Simulation summary

According to GGA-PBE, HfWCN (R3m) (at 10 GPa) has an a-axis length of 3.137 Å, a c lattice constant of 15.32 Å, a density ρ of 14.82 g/cm3, a ⟨d_NN⟩ of 2.187 Å, a distance from hafnium to the closest atom in its first coordination shell of 2.224 Å and a largest Hf–ligand distance in the first coordination shell of 2.257 Å.

According to GGA-PBEsol, an atomically thin sheet of CrPSe₄ (under an in-plane biaxial strain of +2.4%) has an ionisation energy of 5.33 eV.

According to GW (G₀W₀@PBEsol), cubic perovskite SrSnO₃ has a calculated bandgap of 3.12 eV. Experimentally, SrSnO3 (Pnma) has an optical gap of 3.88 eV (298 K, direct allowed transition, undoped, UV-visible absorption).

At the GGA-PBEsol level, PdAu (#166) (+0.75% (101̄0) biaxial strain) shows a volume per atom of 16.0 Å3/atom.

According to PET-OMat-S (machine-learned potential), CoNi₂Cu₃ (#8) has a volume per atom of 11.4 Å3/atom.

According to PET-OMat-S (machine-learned potential), Sr₃Nb₂S₇ (#12) has a bulk modulus K of 71 GPa.

At the LDA+SOC level, CsKS (F-43m) (remark: doubtful) shows a hole effective mass m_h* harmonically averaged over directions of 2.287 m_e.

At the PET-OMAD-S+D3(BJ) (machine-learned potential) level, BaB₆ (#221) (-1.2% (110) biaxial strain) shows a strain energy per atom of 3.607 meV atom⁻¹ and a mean in-plane stress σ_∥ (positive = tensile) of -4.560 GPa.

According to PBE+U, NaTl₂CrF₆ (#225) has a ΔE_f of -2.71 eV/atom.

At the r²SCAN level, Ge2Ga2Se5 (P-3m1) (remark: doubtful: it includes the strain energy of another functional's geometry) shows a ΔE_f of -0.34 eV/atom.

At the GGA-PBEsol level, Ta7Fe6 (R-3m) (no spin) shows a calculated bandgap of 0.00 eV.

According to GGA-PBE, SnMoO₄F₂ (#47) (pressure: 2 GPa) has an a-axis length of 3.829 Å, a b of 4.114 Å, a c lattice constant of 7.807 Å, a density ρ of 4.275 g/cm3, a ⟨d_NN⟩ of 1.911 Å and a distance from fluorine to the closest atom in its first coordination shell of 2.057 Å.

According to GGA-PBE, Sn₄GeC₃ (#215) has a volume per atom of 19.4 Å3/atom.

According to GGA-PBEsol, Cd₆S₃Se₂Te (#8) (uniaxial ε_[001] = -1.5%, ε_⊥ = 0) has a ⟨d_NN⟩ of 2.557 Å, a distance from selenium to the closest atom in its first coordination shell of 2.601 Å and a largest Se–ligand distance in the first coordination shell of 2.640 Å.

According to GGA-PBE, Ge₃Si₃N₈ (#146) ((0001) plane strained biaxially by -4.5%, remaining dimensions unchanged) (remark: doubtful) has a hole effective mass m_h* harmonically averaged over directions of 1.291 m_e.

According to GGA-PBE, Sr₄ScNbSe₈ (#12) (pressure: 6 GPa) has a volume per atom of 26.3 Å3/atom.

According to HSE06@PBE, Ru₂GeSi (#4) (+1.5% (001) biaxial strain) (remark: doubtful: the step to a band edge, which was taken from another method's bands, may not hold here) has a calculated min. direct gap of 0.249 eV. In experiments on unstrained RuSi0.5Ge0.5 (alloy, P213), the band gap is 0.2 eV (electrical transport).

According to optB86b-vdW, WTaSe2Te2 (P-6m2) (+1.6% uniaxial strain along [1-100]) has a density of electronic states g(E) within roughly 0.2 eV on either side of the Fermi level of 0.555 states/eV per atom, a strain energy per atom of 2.567 meV atom⁻¹ and a σ (uniaxial, tension positive) of 2.107 GPa.

At the GGA-PBEsol level, LuInN2 (P4/mmm) (remark: doubtful) shows a density of electronic states g(E) within roughly 0.2 eV on either side of the Fermi level of 0.020 states/eV per atom.

According to r²SCAN+rVV10, AgCrTe₂ (#160) (+3% (0001) biaxial strain) has a volume per atom of 26.7 Å3/atom.

At the MACE-MPA-0 (machine-learned potential) level, CdMn₂O₄ (#70) (remark: doubtful) shows a bulk modulus K of 118 GPa.

At the GGA-PBE level, an atomically thin sheet of AlHO₂ shows an ionisation energy of 5.76 eV.

According to GGA-PBE, In₄GaSb₅ (#8) (+1.2% (001) biaxial strain) has an a-axis length of 15.54 Å, a b of 4.702 Å, a c lattice constant of 11.32 Å, a density ρ of 5.301 g/cm3, a ⟨d_NN⟩ of 2.815 Å and a distance from indium to the closest atom in its first coordination shell of 2.871 Å.

At the GGA-PBEsol level, ScAlO3 (R3c) (-2.4% uniaxial strain along [0001]) shows a static dielectric constant ε_0 of 15.5.

According to PET-MAD-S 1.6 (machine-learned potential), InBP₂ (#156) has a volume per atom of 18.1 Å3/atom.

According to PW91, TiIn₃O₆ (#146) has a density of electronic states g(E) within roughly 0.2 eV on either side of the Fermi level of 0.352 states/eV per atom, a spin polarization around the Fermi energy of 20.51 % and a highest spin magnetic moment among all atomic sites of 0.145 μ_B.

At the GGA-PBEsol level, MnCo₃PbGa₃ (#146) (-1% (0001) biaxial strain) shows an a-axis length of 6.690 Å, a c lattice constant of 8.510 Å, a density ρ of 9.788 g/cm3, a ⟨d_NN⟩ of 2.428 Å, a distance from lead to the closest atom in its first coordination shell of 2.589 Å and a largest Pb–ligand distance in the first coordination shell of 3.076 Å.

According to revTPSS, In7AlP7As (Pm) (remark: doubtful: it includes the strain energy of another functional's geometry) has a ΔE_f of -0.20 eV/atom.

According to revPBE, Sr₃SnSe (#156) has a calculated min. direct gap of 0.751 eV.

According to GGA-PBE, an atomically thin sheet of HfPt₂SSe₅ (uniaxially strained by +1% along a shortest lattice vector) (remark: doubtful) has an ionisation energy of 5.55 eV.

According to LDA, HoP (Fm-3m) (remark: not the ground state; doubtful: the cells may be in different spin or electronic states, so their differences needn't come from the stated change) has a density of electronic states g(E) within roughly 0.2 eV on either side of the Fermi level of 2.950 states/eV per atom, an avg. Fermi velocity v_F of 0.805 10⁵ m/s, a spin polarization around the Fermi energy of -95.85 % and a highest spin magnetic moment among all atomic sites of 3.926 μ_B. When it is measured, the ordered moment is 8.8 μB (NaCl type, for Ho, low temperature, neutron diffraction).

According to PBE0@PBE, fluorite ZrO₂ has a calculated bandgap of 6.12 eV. In the lab, it shows a band gap of 5.8 eV (cubic fluorite, indirect).